Computed values

Compound; Space group; Case; experimental value; Functional; Remark; Result
CrB-type ZrCu; -; (100) biaxial strain, ε = +1.5%; -; GGA-PBEsol; -; cell volume per atom 17.1 Å3/atom
orthorhombic CuYOS; Pmm2, orthorhombic; P = 5 GPa; -; GGA-PBE; -; cell volume per atom 16.5 Å3/atom
trigonal GaAl5N6; P31m, trigonal; under uniaxial strain of -4.5% in the [0001] direction, other dimensions fixed; -; GGA-PBEsol; without LO-TO splitting; highest phonon wavenumber at q = 0 (without LO–TO splitting) 769 cm-1
NaSn2As2; R-3m; +1.2% uniaxial strain along [1-100]; unstrained NaSn2As2 (R-3m): band gap 0 eV (a metal, no gap); PW91; -; calculated VBM–CBM gap 0.00 eV
orthorhombic ordered Ga1.5Al0.5BN3; Amm2, orthorhombic; -; -; vdW-DF-cx; doubtful; hole effective mass m_h* harmonically averaged over directions 0.607 m_e
tetragonal SnCdO2; P4mm, tetragonal; using the MgSnO2 cell parameters; -; HSE06@PBE; -; calculated VBM–CBM gap 0.98 eV
ZrSn2Se6; -; 2D form; -; HSE06@PBE; -; calculated VBM–CBM gap 1.16 eV
WC-type NbN; -; (0001) biaxial strain, ε = -1%; unstrained NbN (P-6m2): volume 10.44 Å³/atom (diffraction); GGA-PBEsol; -; cell volume per atom 10.5 Å3/atom
Cs4BiTaCl12; R-3m; -0.5% biaxial strain in the (0001) plane; -; GGA-PBE; -; calculated min. direct gap 1.190 eV
tetragonal SnTaBa2O6; P4/mmm, tetragonal; -; -; MACE-MPA-0 (machine-learned potential); -; bulk modulus B_0 95 GPa
cubic Laves phase SrPd2; Fd-3m; -; -; r2SCAN meta-GGA; -; min. optical phonon freq. at Γ (imag. as negative) 80.44 cm-1
tetragonal NbZrPb2O6; P4/mmm, tetragonal; ε_[001] = +2%, uniaxial; -; GGA-PBEsol; -; "density of states within about 0.2 eV of the Fermi energy 0.331 states/eV per atom; strain energy per atom 4.333 meV atom⁻¹; stress along the uniaxial loading direction (positive for tension) 5.063 GPa"
CSi5N8; F-43m; -; -; DFT-LDA; -; average electron effective mass 0.51 m_e
monoclinic MnCdSe2; Pm, monoclinic; (100) biaxial strain, ε = +1%; -; PET-OMat-S (machine-learned potential); -; cell volume per atom 28.1 Å3/atom
monoclinic ordered Zr0.75Ti0.25PtSi; Pm, monoclinic; biaxially strained by +2% in the (001) plane, cell otherwise fixed; -; GGA-PBEsol; -; "strain energy per atom 16.81 meV atom⁻¹; mean in-plane normal stress in the tension-positive convention 8.171 GPa"
orthorhombic Al3CuCo2W2; Pmmm, orthorhombic; (100) biaxial strain, ε = -0.75%; -; r2SCAN+rVV10; -; calculated VBM–CBM gap 0.00 eV